Calculated properties

* VMo5Sn2 [P-4m2]: TM DOS near EF (about ±0.2 eV) 0.579 states/eV per atom
* monoclinic Cd2Hg2MgTe5 [C2/m], at 4 GPa: r²SCAN DOS near EF (about ±0.2 eV) 0.391 states/eV per atom
* trigonal C3NbTa3W2 [P3m1]: WC calculated electronic band gap 0.00 eV
* triclinic BGaIn2NP3 [P1], (010) biaxial strain, ε = -1%: HSE d_max from In to its first coordination shell 2.653 Å, strain component in the direction normal to (010) 0.671 %
* rhombohedral Br2IRb [R-3m]: AFQMC cohesion energy 2.240 eV atom⁻¹
* SrAg2Si2 [I4/mmm], -2% biaxial strain in the (001) plane: PET-OMAD-S (machine-learned potential) E_strain 5.504 meV atom⁻¹, direction-averaged in-plane stress σip (positive for tension) -2.454 GPa
* orthorhombic NiRu3 [Imm2]: HSE wavenumber of the lowest-lying optical phonon at the Brillouin zone centre (negative if imaginary) 150.0 cm^-1
* orthorhombic Au4Rh [Immm]: r²SCAN mass per unit volume 17.69 g/cm^3, mean nearest-neighbour distance 2.818 Å, unit-cell edge length a 2.840 Å, lattice parameter b 4.079 Å, lattice parameter c 14.43 Å, Rh-site bond length averaged over the 12 nearest neighbours 2.849 Å
* monoclinic Co7Fe2Pd3 [Cm]: EAM (force field) wavenumber of the lowest-lying optical phonon at the Brillouin zone centre (negative if imaginary) 66.11 cm^-1
* trigonal CoIrO6Pb [P-31m]: mBEEF net magnetization 0.01 μB/atom
* trigonal Ba3Cu2Mg2Sb4 [P-3m1]: SevenNet-l3i5+D3(BJ) (machine-learned potential) (remark: without LO-TO splitting) highest Γ-point phonon frequency 220 cm^-1
* rhombohedral C5Si2Ti2W [R3m], at 7.5 GPa: GGA-PBEsol DOS near EF (about ±0.2 eV) 0.326 states/eV per atom
* tetragonal MnPt7 [I4/mmm]: PET-OMat-S (machine-learned potential) Voigt–Reuss–Hill shear modulus 59.61 GPa, VRH-averaged elastic modulus E 162.2 GPa, elastic modulus C11 245.2 GPa, elastic modulus C12 174.7 GPa, elastic modulus C13 166.1 GPa, elastic modulus C33 237.4 GPa
* monoclinic ordered K0.4Li0.6Br [C2/m]: SevenNet-l3i5+D3(BJ) (machine-learned potential) E_form -1.84 eV atom⁻¹
* monoclinic Ag2Mn [C2/m], under biaxial strain of +1.5% in the (010) plane, other dimensions fixed: GGA-PBEsol DOS near EF (about ±0.2 eV) 0.568 states/eV per atom, maximum local spin moment 3.836 μB, E_strain 4.692 meV atom⁻¹, direction-averaged in-plane stress σip (positive for tension) 3.177 GPa
* orthorhombic C4H10N2O4 [P2_12_12_1], at 4 GPa: r2SCAN+D3(BJ) calculated minimum direct band gap 5.410 eV [expt.: C4H10N2O4 (P212121) at ambient pressure: optical gap = 5.1 eV (single crystal, UV-vis absorbance and diffuse reflectance edge)]
* HfZrPt12In2 [I4/mmm], +3% biaxial strain in the (110) plane: r²SCAN unit-cell edge length a 5.674 Å, lattice parameter c 16.48 Å, mass per unit volume 17.82 g/cm^3, mean nearest-neighbour distance 2.803 Å, minimum distance from In to its nearest neighbors 2.837 Å, d_max from In to its first coordination shell 2.959 Å
* trigonal Al3Cu5 [P3m1]: PET-OMat-S (machine-learned potential) Voigt–Reuss–Hill shear modulus 38.25 GPa, VRH-averaged elastic modulus E 103.4 GPa, elastic modulus C11 159.0 GPa, elastic modulus C12 97.23 GPa, elastic modulus C13 81.60 GPa, elastic modulus C33 205.9 GPa
* orthorhombic C3W2Zr [Immm]: r²SCAN mass per unit volume 12.31 g/cm^3, mean nearest-neighbour distance 2.191 Å, unit-cell edge length a 3.131 Å, lattice parameter b 4.477 Å, lattice parameter c 9.526 Å, W-site bond length averaged over the 6 nearest neighbours 2.215 Å
* rhombohedral Br3Ge [R-3], in the unit cell of GeI3: evGW0@r2SCAN calculated minimum direct band gap 6.080 eV
* monoclinic C8H8N2O2 [C2/c], at 1.5 GPa: HSE06+D3(BJ) calculated electronic band gap 3.47 eV
* Pb2SeTe [R-3m]: HSEsol calculated electronic band gap 0.90 eV [expt.: PbSe0.5Te0.5 (alloy, Fm-3m): band gap = 0.3 eV (300 K, optical gap)]
* orthorhombic GeO2 [Pbca]: r²SCAN unit-cell edge length a 4.993 Å, lattice parameter b 8.802 Å, lattice parameter c 5.300 Å, mass per unit volume 5.967 g/cm^3, mean nearest-neighbour distance 1.874 Å [expt.: GeO2 (amorphous): density = 3.64 g/cm³]
* orthorhombic CoFe5 [Amm2], in the unit cell of CoNi5: HSE DOS near EF (about ±0.2 eV) 0.429 states/eV per atom, spin polarization near the Fermi level -53.96 %, maximum local spin moment 2.987 μB
* tetragonal AgCu8 [I4/mmm]: PET-OMat-S (machine-learned potential) elastic modulus C44 67.44 GPa, Poisson's ratio (Voigt–Reuss–Hill average) 0.361, aggregate compressional wave velocity VP 4.548 km/s, polycrystalline shear wave velocity 2.121 km/s, Debye temperature ΘD from the average sound velocity 306.4 K
* tetragonal CaGa6Ir [P4/mmm]: MACE-MPA-0 (machine-learned potential) (remark: without LO-TO splitting) highest Γ-point phonon frequency 235 cm^-1
* cubic Hf4NiPd7Zn4 [P-43m], in the unit cell of Hf4NiPd7Sn4: r2SCAN+rVV10 DOS near EF (about ±0.4 eV) 0.565 states/eV per atom
* Mn2Ge [P63/mmc], +2.25% biaxial strain in the (0001) plane: MS2 net magnetization 1.26 μB/atom
* orthorhombic Br3I3K2S [Fmm2], (001) biaxial strain, ε = +0.8%: GGA-PBEsol cell volume per atom 33.5 A^3/atom
* monoclinic Al2BaF10Sr [C2], in the unit cell of BaSrGa2F10: r²SCAN electron effective mass 0.55 m_0
* S [P21/c], -1.2% uniaxial strain along [001]: rev-vdW-DF2 cell volume per atom 24.7 A^3/atom [expt.: unstrained S (Fddd): volume = 25.32 Å³/atom (diffraction)]
* rhombohedral MnO [R-3m], (0001) biaxial strain, ε = -1.2%: GGA-PBEsol unit-cell edge length a 3.109 Å, lattice parameter c 7.386 Å, mass per unit volume 5.716 g/cm^3, mean nearest-neighbour distance 2.177 Å, minimum distance from O to its nearest neighbors 2.177 Å, d_max from O to its first coordination shell 2.177 Å [expt.: unstrained MnO (NaCl type, rhombohedrally distorted, R-3m): a = 4.45 Å; unstrained MnO (rocksalt, Fm-3m): density = 5.45 g/cm³]